Simulation summary

Task: estimate the HSE06@PBE result for SbIn3O6 (R3).
Answer: calculated minimum direct band gap 2.601 eV

Q: What does DFT-PBE give for trigonal C5Si (P3m1) (under biaxial strain of -0.75% in the (0001) plane)?
A: The electron effective mass is 0.42 mₑ.

Q: What does DFT-PBE give for trigonal AlBNP (P3m1)?
A: The shear modulus (VRH average) is 118.1 GPa, the E_VRH is 285.1 GPa, the stiffness matrix element C11 is 362.1 GPa, the stiffness matrix element C12 is 74.70 GPa and the stiffness matrix element C13 is 50.98 GPa.

Q: What does DFT-PBEsol give for rhombohedral ordered ZnGa0.5Al1.5O4 (R-3m) (remark: without LO-TO splitting)?
A: The highest-frequency Γ mode without LO–TO splitting is 735 1/cm.

Q: What does DFT-PBEsol give for tetragonal HfWO4 (I-4m2)?
A: The DOS near EF (about ±0.2 eV) is 0.433 states/eV per atom.

Experimentally, BaTiO3 (R3m) has a volume of 12.83 Å³/atom (diffraction).
Task: estimate the MACE-MPA-0 (machine-learned potential) result for rhombohedral BTO.
Answer: volume per atom 13 A^3/atom

Q: What does PBE0@PBE give for Mg2Pd3O8 (P63mc) (+2.25% shear strain between [1-100] and [0001])?
A: The calculated minimum direct band gap is 3.216 eV.

Experimentally, PdFe (P4/mmm) has an ordered moment of 2.9 μB (for Fe, neutron diffraction).
Task: estimate the DFT-PBEsol result for cubic PdFe (Pm-3m) (remark: not the ground state).
Answer: DOS near EF (about ±0.2 eV) 1.468 states/eV per atom, avg. Fermi velocity vF 2.780 10⁵ m/s, spin polarization ratio near the Fermi energy -83.26 % and maximum spin magnetic moment on a single atom 3.105 μ_B

Task: estimate the DFT-PBE result for rhombohedral ordered LiTa0.5Nb0.5O3 (R3) (under uniaxial strain of -1.6% in the [0001] direction).
Answer: directional harmonic mean hole mass ⟨1/mh*⟩⁻¹ 2.063 mₑ, strain-induced change in total energy 1.888 meV/atom and tension-positive uniaxial stress -3.244 GPa

Experimentally, unstrained TiO2 (rutile, P42/mnm) has a highest zone-centre phonon of 826 cm⁻¹ (B2g, highest Raman-active mode).
Q: What does DFT-PBEsol give for hexagonal titanium dioxide (P6_222) (under biaxial strain of -3% in the (11-20) plane) (remark: without LO-TO splitting)?
A: The highest-frequency Γ mode without LO–TO splitting is 1001 1/cm.

Q: What does DFT-PBE give for orthorhombic Hf3VCN3 (Amm2) (same cell size and shape as Ti3VCN3)?
A: The mean NN distance is 2.085 Å and the mean distance between the hafnium site and the 6 closest atoms is 2.135 Å.

Task: estimate the TPSS result for tetragonal gadolinium oxybromide (P4/nmm) (under biaxial strain of -2% in the (001) plane).
Answer: maximum spin magnetic moment on a single atom 6.695 μ_B

Task: estimate the PBE0@PBE result for hexagonal ordered MoSe0.5Te1.5 (P-6m2) (under biaxial strain of +0.5% in the (0001) plane).
Answer: calculated minimum direct band gap 1.610 eV

Q: What does PET-MAD-S 1.6 (machine-learned potential) give for rhombohedral MgSnCSe (R3m)?
A: The volume per atom is 22 A^3/atom.

Task: estimate the r2SCAN+D4 result for rhombohedral MgAg (R-3m).
Answer: DOS near EF (about ±0.2 eV) 0.302 states/eV per atom

Task: estimate the DFT-PBE result for tetragonal TaVO4 (P-42_1m) (nonmagnetic calculation).
Answer: DOS near EF (about ±0.4 eV) 0.747 states/eV per atom

Q: What does DFT-PBEsol give for trigonal In2GaAs3 (P3m1)?
A: The lattice parameter a is 4.195 Å, the c lattice constant is 20.78 Å, the density ρ is 5.497 g/cc and the mean NN distance is 2.553 Å.

Task: estimate the DFT (r2SCAN) result for tetragonal Ba2PbSnO6 (P4/mmm) (under biaxial strain of +1% in the (001) plane).
Answer: volume per atom 15 A^3/atom

Task: estimate the rSCAN result for hexagonal Hf6NiSb2 (P-62m) (under biaxial strain of +1% in the (0001) plane).
Answer: DOS near EF (about ±0.2 eV) 0.493 states/eV per atom

Q: What does HSE03 give for trigonal ordered MnTe0.5Se0.5 (P3m1) (FM spin arrangement)?
A: The maximum spin magnetic moment on a single atom is 4.531 μ_B.

Task: estimate the AM05 result for trigonal MnNbP2 (P-3m1).
Answer: calculated electronic band gap 0.0 eV

Q: What does DFT (r2SCAN) give for tetragonal B3P2As (I-4m2)?
A: The electron effective mass is 0.32 mₑ.

Task: estimate the DFT-PBE result for trigonal MgCuZn4O6 (P3m1) (under 4 GPa pressure).
Answer: volume per atom 12 A^3/atom

Q: What does DFT-PBEsol give for trigonal cadmium germanium nitride (P3m1)?
A: The volume per atom is 13 A^3/atom.

In the lab, MnSi (P213) shows a saturation moment per atom of 0.2 μB (below Curie temperature).
Task: estimate the rev-vdW-DF2 result for B20 manganese monosilicide.
Answer: magnetic moment per atom 0.5 μB/atom

Q: What does HSEsol give for a free-standing 2D crystal of gallium selenide (uniaxial ε = +1.6% along the shortest lattice translation)?
A: The electron affinity is 3.6 eV.

Q: What does PET-OMat-S (machine-learned potential) give for tetragonal Pd3Hg (I4/mmm)?
A: The volume per atom is 17 A^3/atom.

Task: estimate the PET-OMat-S (machine-learned potential) result for rhombohedral GeSi2N4 (R3m) (under uniaxial strain of +3% in the [0001] direction).
Answer: volume per atom 9 A^3/atom

Q: What does DFT-PBE give for trigonal ordered Ga0.75Al0.25As (P3m1) (under 2 GPa pressure)?
A: The lattice parameter a is 4.022 Å, the c lattice constant is 13.24 Å, the density ρ is 4.797 g/cc, the mean NN distance is 2.467 Å, the distance from aluminum to the closest atom in its first coordination shell is 2.459 Å and the longest Al bond length in the first coordination shell is 2.470 Å.

Q: What does hybrid DFT (HSE06) give for CuSbBr2I2 (P2/m) (at 1.5 GPa)?
A: The calculated minimum direct band gap is 1.227 eV.

Task: estimate the revPBE+D3(BJ) result for rhombohedral lanthanum lutetium oxide (R-3c) (under 8 GPa pressure).
Answer: electron effective mass 0.63 mₑ

Task: estimate the HSE06+D3(BJ) result for orthorhombic MgZnH3F (Amm2).
Answer: calculated electronic band gap 2.8 eV